Simulation summary

Formula, Space group, System, experiment, Method, Remark, Result
monoclinic GeMnO₄, C2/m, -, -, r2SCAN, -, hole eff. mass (directional harmonic avg.) 2.263 m₀; largest local magnetic moment (spin contribution) 2.705 μ_B
tetragonal Bi₃CsMg₄, P4/mmm, -, -, PBEsol, -, hole eff. mass (directional harmonic avg.) 0.169 m₀
triclinic C₄H₈N₁₀O₈, P-1, +1.5% biaxial strain in the (001) plane, -, rVV10, doubtful, hole eff. mass (directional harmonic avg.) 5.029 m₀
γ-O₂Se, -, -3% biaxial strain in the (001) plane, -, rev-vdW-DF2, doubtful, hole eff. mass (directional harmonic avg.) 1.889 m₀
33R-SiC, R3m, at 4 GPa, "SiC (6H, P63mc): hole mass 1 m_e (p-type, Hall measurements)", GFN1-xTB (tight binding), -, hole eff. mass (directional harmonic avg.) 0.934 m₀
orthorhombic B₄Mg, Pnma, +2.4% biaxial strain in the (001) plane, -, r2SCAN, -, hole eff. mass (directional harmonic avg.) 0.157 m₀; E_strain 9.563 meV per atom; mean in-plane stress σ∥ (positive = tensile) 7.206 GPa
trigonal Mg₂O₈Sb₂Sr, P-3, -, -, PBEsol+D3(BJ), -, hole eff. mass (directional harmonic avg.) 6.143 m₀
tetragonal BiNbO₄, I4₁/a, -, -, r2SCAN, -, hole eff. mass (directional harmonic avg.) 1.268 m₀
tetragonal Br₃CsPb, P4/mbm, -2% uniaxial strain along [001], "unstrained Br3CsPb (Pnma): hole mass 0.24 m_e (single crystal, angle-resolved photoelectron spectroscopy)", TASK, -, hole eff. mass (directional harmonic avg.) 0.259 m₀
SrCaCr2O8, I-4m2, -, -, PBEsol, doubtful, hole eff. mass (directional harmonic avg.) 4.931 m₀
rhombohedral AsCdK₄P, R3m, -, -, SCAN, doubtful, hole eff. mass (directional harmonic avg.) 2.150 m₀
rhombohedral AlInSe₆Zn₃, R3, +1.5% biaxial strain in the (0001) plane, -, r2SCAN, -, hole eff. mass (directional harmonic avg.) 0.495 m₀; median optical transition energy 5.701 eV; E_strain 3.055 meV per atom; mean in-plane stress σ∥ (positive = tensile) 1.363 GPa
triclinic Cd₂MgO₅Zn₂, P1, -3% biaxial strain in the (001) plane, -, r2SCAN, doubtful, hole eff. mass (directional harmonic avg.) 0.591 m₀
orthorhombic C₂CuN₃, Cmcm, -, -, rVV10, doubtful, hole eff. mass (directional harmonic avg.) 1.099 m₀
tetragonal HgMg₂S₄Zn, I-42m, +0.75% shear strain between [100] and [001], -, PBEsol, -, hole eff. mass (directional harmonic avg.) 0.434 m₀; E_strain 0.114 meV per atom; shear stress 0.217 GPa
LuTaO4, I41/amd, -, -, r2SCAN, -, hole eff. mass (directional harmonic avg.) 1.602 m₀; median optical transition energy 9.202 eV
Ag2VPO6, C2/m, +1% biaxial strain in the (100) plane, -, HLE17, -, hole eff. mass (directional harmonic avg.) 3.744 m₀
orthorhombic Br₅KNa₄, Immm, -, -, mBEEF, -, hole eff. mass (directional harmonic avg.) 1.470 m₀
triclinic C₁₀H₁₆N₂S₂, P-1, at 1 GPa, -, BEEF-vdW, -, hole eff. mass (directional harmonic avg.) 1.420 m₀
tetragonal AlH₅Na₂, P4/mmm, -, -, mBEEF, -, hole eff. mass (directional harmonic avg.) 0.990 m₀
monoclinic Hg₂MgSe₃, Cc, -, -, TM, -, hole eff. mass (directional harmonic avg.) 0.163 m₀
monoclinic Al₄AsGaN₂P₄, Cm, -, -, r2SCAN, -, hole eff. mass (directional harmonic avg.) 1.082 m₀
KNbO3, Amm2, -, -, HSE06, doubtful, hole eff. mass (directional harmonic avg.) 1.529 m₀
CaF2, Fm-3m, "+3% biaxial strain in the (110) plane, other dimensions held", -, LDA, -, hole eff. mass (directional harmonic avg.) 1.900 m₀; E_strain 15.12 meV per atom; mean in-plane stress σ∥ (positive = tensile) 5.830 GPa